DFT results

formula & space group & case & functional & remark & result & measured \\
\hline
Sr3Ru2SnO9 & P4/mmm & -2% biaxial strain in the (110) plane & DFT-PBE & - & calculated electronic band gap 0.00 eV & - \\
half-Heusler YNiBi & F-43m & - & revPBE & - & ν_VRH 0.243; polycrystalline longitudinal sound velocity 4.035 km/s; transverse wave speed cT in a polycrystalline solid 2.351 km/s; Debye temperature (elastic) 272.4 K & - \\
La2TiBiO6 & R3 & - & SevenNet-0 (machine-learned potential) & - & lowest zone-center optical phonon frequency (negative if imaginary) 61.00 1/cm & - \\
GeSSe & P3m1 & - & DFT (LDA) & - & lowest zone-center optical phonon frequency (negative if imaginary) 124.5 1/cm & - \\
simple cubic Sb & - & Pm-3m starting model & r²SCAN+D3(BJ) & doubtful & electronic DOS in a window of about ±0.4 eV centered on the Fermi energy 0.461 states/eV per atom & - \\
SnWO5 & I4mm & at p = 10 GPa & CHGNet 0.3.0 (machine-learned potential) & doubtful: it relaxed to a cell whose proportions differ from the given one's by over 8% & average volume per atom 16.7 Å³ per atom & - \\
NiCu & Cmmm & - & MACE-MPA-0 (machine-learned potential) & - & total energy with respect to the P4/mmm structure 23.53 meV atom⁻¹ & - \\
Pb2ZrSnO6 & R3m & - & DFT (LDA) & - & mass density 8.655 g/cc; average nearest-neighbour interatomic distance 2.104 angstrom; lattice parameter a 5.775 angstrom; unit-cell parameter c 14.35 angstrom; shortest interatomic distance involving Pb 2.428 angstrom & - \\
Hf3SnO8 & I-42m & - & GLLB-SC & - & calculated lowest direct bandgap 6.455 eV & - \\
ordered In0.5Ga1.5O3 & Cm & (010) in-plane biaxial strain of +4.5%, no out-of-plane cell relaxation & MACE-MPA-0 (machine-learned potential) & - & ΔE vs. the undeformed cell 42.37 meV atom⁻¹; mean in-plane normal stress in the tension-positive convention 11.47 GPa & - \\
hcp La & P6_3/mmc & - & DFT-PBEsol & - & lowest zone-center optical phonon frequency (negative if imaginary) 34.09 1/cm & - \\
ordered W0.75Mo0.25S2 & P-6m2 & at p = 3 GPa & GFN1-xTB (tight binding) & - & mh* (harmonic average over directions) 0.600 m_0 & - \\
ZnGeN2 & R3m & - & PBE+D3(BJ) & - & lowest zone-center optical phonon frequency (negative if imaginary) 119.5 1/cm & - \\
ordered MgSn0.5Ge0.5O3 & R3 & at p = 8 GPa & GW (G0W0 from PBE) & - & calculated electronic band gap 5.76 eV & - \\
CaMn2Sb2 & P-3m1 & at 6 GPa & DFT-PBEsol & - & average volume per atom 21.8 Å³ per atom & - \\
2H-WS2 & - & +1.5% equibiaxial strain in (0001) & optB88-vdW & without LO-TO splitting & maximum zone-center phonon frequency (no LO-TO splitting) 417 1/cm & WS2 (P63/mmc): highest zone-centre phonon = 438 cm⁻¹ (at 300 K, by infrared reflectance, on a pressed pellet) \\